Computed values

PBE+D3(BJ) predicts that HfZrBr6Cl2 (P1) has a formation energy per atom of -1.71 eV atom⁻¹. PET-OMat-S (machine-learned potential) predicts that As2 Ga4 In3 P5 (No. 8) has a formation energy per atom of -0.30 eV atom⁻¹. r2SCAN gives Ge5 Si3 (No. 156) an a of 3.933 Å and a unit-cell edge length c of 12.91 Å. PBEsol gives B at the C position (B<sub>C</sub>) in molybdenum hemicarbide (No. 60) (12.5% B) an electronic density of states near the Fermi level (within about 0.4 eV) of 0.549 states/eV per atom. LDA predicts that the distrontium nitride(11-20) surface (No. 166) (9.5 Å film) has a work function Φ of 2.43 eV. PBEsol gives the lithium indate(11-20) surface (No. 166) (9.5 Å film) an EA of 3.93 eV. PBE gives Ga at the Sn position (Ga<sub>Sn</sub>) (next to 3 S and 3 Se) in a sheet of S2 Se4 Sn3 (1 in 9) an a of 3.743 Å, a b lattice parameter of 19.80 Å, a vertical height h between the lowest and highest atoms of 3.279 Å, a ⟨d⟩ from the doped site to its 6 NNs of 2.599 Å and an areal strain based on area per atom of -1.981 %. PBEsol gives a neutral Al vacancy in GaAlP2 (P3m1) (36-atom cell) a total spin magnetic moment of the cell of 1.072 μB and a largest atomic spin magnetic moment of 0.176 μB. r2SCAN gives potassium metastannate (No. 62) a mean atomic volume of 17.5 Å³/atom. In the lab, it shows a volume of 17.66 Å³/atom (diffraction). r2SCAN predicts that the (11-20) surface of MgS2 (R-3m) (5.9 Å film) has an EA of 3.53 eV. LDA predicts that a sheet of gamma-InSe (R3m) (3 layers) has an E<sub>vac</sub> − E<sub>VBM</sub> of 5.70 eV. PBE predicts that the (10-10) surface of AlCu (R-3m) (6.4 Å film) has a work function Φ of 4.29 eV.